First-principles data

[r2SCAN+rVV10] Y4TiSb5 (P-3m1) (remark: the magnetic order is undecided): maximum magnetic moment on an individual atom = 0.21 Bohr magnetons, magnetisation μ_0M = 0.00 T, magnitude of the spin polarisation P at the Fermi energy = 0.00 %, energy gain of the FM state over the most stable alternative spin configuration = -1 meV per magnetic atom
[r2SCAN] KFeMoO5 (Pnna): maximum magnetic moment on an individual atom = 3.46 Bohr magnetons, magnetisation μ_0M = 0.00 T, energy gain of the FM state over the most stable alternative spin configuration = -375.9 meV per magnetic atom
[r2SCAN] Sc3FeCo2 (P4/mmm): maximum magnetic moment on an individual atom = 2.79 Bohr magnetons, energy gain of the FM state over the most stable alternative spin configuration = 5 meV per magnetic atom
[r2SCAN+rVV10] Bi2CuInO6 (P-1): maximum magnetic moment on an individual atom = 0.56 Bohr magnetons, magnetisation μ_0M = 0.00 T
[r2SCAN+rVV10] Mn3AlAs3 (C222_1): maximum magnetic moment on an individual atom = 4.15 Bohr magnetons, magnetisation μ_0M = 0.00 T
[r2SCAN+rVV10] RhVTe2 (P2_1/m): maximum magnetic moment on an individual atom = 2.44 Bohr magnetons, magnetisation μ_0M = 0.00 T, magnitude of the spin polarisation P at the Fermi energy = 0.00 %, energy gain of the FM state over the most stable alternative spin configuration = -14 meV per magnetic atom
[r2SCAN] BaFe2O4 (R-3m): maximum magnetic moment on an individual atom = 3.49 Bohr magnetons, magnetisation μ_0M = 0.00 T, energy gain of the FM state over the most stable alternative spin configuration = -466 meV per magnetic atom [lab value: BaFe2O4 (gamma, stuffed tridymite, orthorhombic Cmc2_1, Cmc21): ordered moment 3.74 μB (for Fe, 300 K, neutron powder diffraction)]
[r2SCAN] Mn4N3 (C2/m): maximum magnetic moment on an individual atom = 3.27 Bohr magnetons, magnetisation μ_0M = 0.00 T, magnitude of the spin polarisation P at the Fermi energy = 0.00 %, energy gain of the FM state over the most stable alternative spin configuration = -277 meV per magnetic atom
[r2SCAN+rVV10] GaCrGeS5 (Cmc21): maximum magnetic moment on an individual atom = 2.78 Bohr magnetons, magnetisation μ_0M = 0.00 T, energy gain of the FM state over the most stable alternative spin configuration = -1 meV per magnetic atom
[r2SCAN+rVV10] MoMn3As3 (P4/nmm): maximum magnetic moment on an individual atom = 3.61 Bohr magnetons, magnetisation μ_0M = 0.79 T, magnitude of the spin polarisation P at the Fermi energy = 15 %, energy gain of the FM state over the most stable alternative spin configuration = 9 meV per magnetic atom
[r2SCAN] Sr5Mo3O12 (P21/c): maximum magnetic moment on an individual atom = 0.54 Bohr magnetons, magnetisation μ_0M = 0.00 T, magnitude of the spin polarisation P at the Fermi energy = 0.00 %
[r2SCAN+rVV10] Ni2Cr2Se5 (P3) (remark: the magnetic order is undecided): maximum magnetic moment on an individual atom = 3.05 Bohr magnetons, magnetisation μ_0M = 0.36 T, magnitude of the spin polarisation P at the Fermi energy = 55 %, energy gain of the FM state over the most stable alternative spin configuration = -37 meV per magnetic atom